HfSe3 (P21/m)
functional: LDA (VWN)
calculated energy gap: 0.2 eV
experimental value: optical gap = 1.02 eV (ZrSe3 type, diffuse reflectance spectroscopy)

Ta3W2Mo2 (P-1), (001) surface, 11.9 Å film
functional: TM
calculated energy gap: 0.0 eV

CaRu2Ga5 (C2/m, #12)
functional: r2SCAN
calculated energy gap: 0.0 eV

Ga3Bi (P63/mmc)
functional: PBEsol
calculated energy gap: 0.0 eV

Zr2MnRh (P4/mmm)
functional: HISS
calculated energy gap: 0.0 eV

GeBiTe3 (P-31m, #162), isolated sheet, 2 layers thick
functional: r²SCAN+D3(BJ)-ATM
calculated energy gap: 1.0 eV

ordered AlP0.5Sb0.5 (I-42d, #122), (1 1 0) surface plane, t_film = 8.2 Å
functional: HSE12
calculated energy gap: 1.8 eV

D019 Fe3Ga, (10-10) surface plane, t_film = 8.8 Å
functional: HSE06
calculated energy gap: 0.0 eV

YCo3NiSn6 (Cm, #8)
functional: r2SCAN
calculated energy gap: 0.0 eV

K2PdTe2 (Cmc21, #36)
functional: SCAN+rVV10
calculated energy gap: 1.1 eV

MnPt3O8 (R-3m, #166)
functional: HSEsol
remark: not the ground state
calculated energy gap: 2.5 eV

HfVO4 (Pmmm), (100) surface, 7.7 Å film
functional: HSE06
remark: doubtful
calculated energy gap: 1.6 eV

Hf3Zr2Mn (Cmmm, #65), (1 0 0) surface plane, t_film = 7.3 Å
functional: r2SCAN
calculated energy gap: 0.0 eV

lacunar spinel V4GaSe8 (F-43m)
functional: PBEsol
calculated energy gap: 0.0 eV
experimental value: band gap = 0.17 eV (cubic lacunar spinel, single crystal, 300 K, infrared reflectivity)

ordered In0.5Al0.5Se (P-1, #2), (0 1 0) surface plane, t_film = 20.2 Å
functional: HSE06
calculated energy gap: 1.3 eV

Rh2CuAl3 (P4/mmm), (110) surface, 8.3 Å film
functional: HSE06
calculated energy gap: 0.0 eV

LaNiCuSi2 (I-4m2, #119)
functional: AM05
calculated energy gap: 0.0 eV

Nb3CoBi (P21/m)
functional: HSE06
calculated energy gap: 0.0 eV

In2TeS4 (I4/m, #87), (1 0 0) surface plane, t_film = 3.6 Å
functional: HLE17
calculated energy gap: 0.0 eV

ordered NiSe1.5S0.5 (C2/m, #12)
functional: MS0
calculated energy gap: 0.0 eV

Ti4Ni2P3 (Amm2, #38), (0 1 0) surface plane, t_film = 16.1 Å
functional: HSE06
calculated energy gap: 0.0 eV

filled β-Mn-type Mo3Pd2N, (0 0 1) surface plane, t_film = 10.2 Å
functional: TASK
calculated energy gap: 0.0 eV

YFBr2 (Immm), sheet, 4 layers
functional: optB86b-vdW
calculated energy gap: 3.6 eV

NaBeSb (P63/mmc, #194)
functional: HSE06
calculated energy gap: 1.4 eV

Ba2CoN2 (I4/mmm, #139), (0 0 1) surface plane, t_film = 6.3 Å
functional: PBEsol
calculated energy gap: 0.0 eV

GeTe2 (I-42d, #122)
functional: HSEsol+SOC
calculated energy gap: 0.0 eV
experimental value: GeTe2 (phase not stated): optical gap = 0.84 eV (film, annealed at 60 °C, partly crystallised, Tauc plot)

MgZrNi2 (Amm2), (010) surface, 10.1 Å film
functional: PBEsol
calculated energy gap: 0.0 eV

Sc5GeS5 (C2/m, #12), (0 1 0) surface plane, t_film = 7.8 Å
functional: r²SCAN+D3(BJ)-ATM
calculated energy gap: 0.0 eV

TiNb (I4/mmm), (110) surface, 14.7 Å film
functional: HSE06
calculated energy gap: 0.0 eV

ordered Mg0.5Hg0.5I (R-3m, #166), (11-20) surface plane, t_film = 6.1 Å
functional: optPBE-vdW
calculated energy gap: 3.0 eV

B2NP (R3m, #160), (11-20) surface plane, t_film = 5.8 Å
functional: PBEsol
calculated energy gap: 0.8 eV

Au3In (Pmmn), (001) surface, 15.4 Å film
functional: HSE06
calculated energy gap: 0.0 eV